We ran r2SCAN+rVV10 on Tl₃UBr₂Cl₆ (C2/m) and found that its V/N is 33.8 Å³/atom. We ran r2SCAN+rVV10 on La<sub>6</sub>In<sub>2</sub>NF (Fm-3m, #225) and found that its V/N is 26.6 Å³/atom. When Sc3RhIn3Si2 (P-62m) is calculated with DFT-r2SCAN, the V/N is 19.4 Å³/atom. We ran DFT-r2SCAN on Ca<sub>5</sub>PdAu<sub>4</sub> (P4/mmm, #123) and found that its V/N is 23.1 Å³/atom. When NpMo<sub>2</sub>O<sub>6</sub> (P4<sub>2</sub>/mnm, #136) is calculated with r2SCAN+U, the V/N is 12.8 Å³/atom. When V<sub>2</sub>Fe<sub>3</sub>Pt<sub>3</sub> (Pmmm, #47) is calculated with DFT-r2SCAN, the V/N is 13.6 Å³/atom. We ran DFT-r2SCAN on AgAu<sub>2</sub>Zn<sub>6</sub> (C2/m, #12) and found that its V/N is 16.5 Å³/atom. We ran DFT-r2SCAN on Sc(SeO<sub>3</sub>)(OH) (P-1, #2) and found that its V/N is 12.6 Å³/atom. When DyZn5Al3 (I4/mmm) is calculated with DFT-r2SCAN, the V/N is 16.4 Å³/atom. We ran DFT-r2SCAN on Ce2Ru2Pb (Cmmm) and found that its V/N is 22.5 Å³/atom. When BaFe<sub>12</sub>O<sub>19</sub> (P6<sub>3</sub>/mmc, #194) is calculated with r2SCAN+U, the V/N is 11.0 Å³/atom. As measured, BaFe12O19 (P63/mmc) has a volume of 10.55 Å³/atom (diffraction). We ran DFT-r2SCAN on Ta<sub>3</sub>GeB (Cmcm, #63) and found that its V/N is 15.0 Å³/atom. We ran DFT-r2SCAN on Y<sub>3</sub>Fe<sub>6</sub>CoNi<sub>2</sub> (R-3m, #166) and found that its V/N is 15.4 Å³/atom. We ran r2SCAN+rVV10 on Ba12RhAu5 (C2/m) and found that its V/N is 47.4 Å³/atom. We ran r2SCAN+rVV10 on C<sub>10</sub>H<sub>14</sub>N<sub>2</sub>O<sub>8</sub>P<sub>2</sub>Zn<sub>2</sub> (P2<sub>1</sub>/c, #14) and found that its V/N is 10.2 Å³/atom. Experimentally, it has a volume of 10.66 Å³/atom (293 K, diffraction). We ran DFT-r2SCAN on SrTcH<sub>9</sub> (P6<sub>3</sub>/mmc, #194) and found that its V/N is 9.1 Å³/atom.